Simulation summary

Pd3 Pt4 Sb1 (space group C2/m), germanium on the antimony site, 1 out of 4 by DFT-PBEsol (remark: doubtful: the average over energy may be far from the value at the Fermi level itself, and can even change the other way) -> D(E) averaged from about 0.4 eV below to about 0.4 eV above EF 0.982 states/eV per atom
Al5 Co1 Rh4 (space group P4/mmm) by DFT-r2SCAN -> D(E) averaged from about 0.2 eV below to about 0.2 eV above EF 0.225 states/eV per atom, spin polarisation in the vicinity of the Fermi level 17.67 %, maximum spin magnetic moment on a single atom 0.724 Bohr magnetons
Ag2 S2 Sn1 Te1(100) (space group Cmc2₁), slab thickness = 12.3 Å by HISS -> calculated energy band gap 2.4 eV
Hf6HgBi2 (space group P-62m) by HISS -> V/N 23 A^3/atom
As1 K1 Li2 (space group Pmmn), manganese on the lithium site, 1 out of 32 by PET-OMat-S (machine-learned potential) -> substitutional energy 1.5 eV
TlCO2H (space group Pnna), (001) surface, 11.7 Å film by DFT-PBEsol -> surface energy γ 0.2 J/m^2
Cu1 N2 Zr4 (space group P2₁/m), hafnium on the zirconium site (16-fold site), 1 out of 16 by DFT-r2SCAN -> D(E) averaged from about 0.4 eV below to about 0.4 eV above EF 0.459 states/eV per atom
rock-salt thorium(IV) carbide(001) (space group Fm3̄m), slab thickness = 10.6 Å by rMS-RPBEl (remark: doubtful: it includes the strain energy of another functional's geometry) -> surface energy γ 0.8 J/m^2
strontium tellurate(010) (space group P2/c), slab thickness = 6.0 Å by DFT-r2SCAN -> ionisation energy 5.8 eV
trigonal Na₃InCl₆(0001), slab thickness = 6.2 Å by HSE12s -> calculated energy band gap 5.6 eV
Ba1 Cu1 F1 Se1 (space group P4/nmm), chlorine on the fluorine site, 1 out of 8 by DD-RSH-CAM -> calculated largest gap near EF 3.338 eV, calculated E_gap (HOMO-LUMO) 3.338 eV; vs experiment: undoped Ba1 Cu1 F1 Se1 (P4/nmm): band gap 3.0 eV (optical measurement)
In9 Mg2 Sr1 (space group P4/mmm), neutral indium-on-magnesium antisite defect, 24-atom supercell by DFT-HSE06 -> D(E) averaged from about 0.4 eV below to about 0.4 eV above EF 0.388 states/eV per atom
trinickel silicide (space group I4/mmm), neutral nickel vacancy (site 1 of 3), 32-atom supercell by DFT (LDA) -> D(E) averaged from about 0.4 eV below to about 0.4 eV above EF 0.917 states/eV per atom
Ge1 O3 Sn1 (space group P2₁/c), sheet, 1 layer thick by r2SCAN+rVV10 -> cleavage energy 0.2 J/m^2
Hf4 S1(001) (space group P2/c), slab thickness = 11.4 Å by r2SCAN+rVV10 (remark: doubtful: it includes the strain energy of another functional's geometry) -> surface energy γ 2.4 J/m^2
anti-PbCl2-type dirubidium telluride(010), slab thickness = 8.2 Å by optB88-vdW -> electron affinity 2.3 eV; vs experiment: Rb2Te (phase not stated): electron affinity 0.5 eV